First-principles data

AlGa3N3As in Cm | MS-B86bl (remark: doubtful: it includes the strain energy of another functional's geometry) | formation energy: -0.25 eV per atom
Al4InAuY in P4/mmm, No. 123, using the YRhInAl4 cell parameters | GGA-PBEsol | phonon-limited resistivity at 300 K: 20.7 μΩ cm
BiTi4Hf4AsSb2 in Amm2, No. 38 | optB88-vdW | volume: 20.2 Å³ per atom
TaIn2KSe4 in I-42m, No. 121 | GGA-PBEsol | static dielectric constant: 22.3
PdTe5 in P2/m, No. 10, +1.8% shear, axes [100] and [010] | PET-OMAD-S (machine-learned potential) | energy relative to the unstrained cell: 1.108 meV/atom | shear stress: 0.724 GPa
Al2GaN3 in Imm2, No. 44 | optB88-vdW | volume: 11.0 Å³ per atom
ScSbO4 in Cmmm, No. 65 | vdW-DF-cx | calculated band gap: 1.44 eV
Sn3SiO8 in Immm, No. 71 | PET-OMat-S (machine-learned potential) | volume: 11.4 Å³ per atom
ZnSe in R3m, No. 160, using the ZnS cell parameters | r²SCAN | mean distance to the nearest neighbour: 2.332 Å | mean distance from the Se site to its 4 nearest neighbours: 2.334 Å
ZnIr2Zr in P4/mmm, No. 123 | r²SCAN | lowest optical phonon at the zone centre (negative if imaginary): 121.5 cm⁻¹
TiTaSi in P-62m, No. 189 | r2SCAN+rVV10 | calculated band gap: 0.00 eV
CuSrLiF6 in P312, No. 149, +1.5% uniaxial deformation along [1-100] | GGA-PBEsol (remark: without LO-TO splitting) | highest zone-center phonon: 494 cm⁻¹
wurtzite SiC, -0.5% uniaxial deformation along [11-20] | PET-MAD-S 1.6 (machine-learned potential) | volume: 10.3 Å³ per atom; vs experiment: unstrained SiC (P63mc): volume 10.34 Å³/atom (diffraction)
Bi2Au3Rb2Cs in R-3m, No. 166 | r²SCAN | calculated band gap: 1.25 eV
Ag8SF6 in R-3 | MS1 (remark: doubtful: it includes the strain energy of another functional's geometry) | formation energy: -0.75 eV per atom
GaInO3 in R3c, No. 161, biaxially strained by +0.75% in the (0001) plane | r²SCAN | strain normal to the (0001) plane: -0.624 %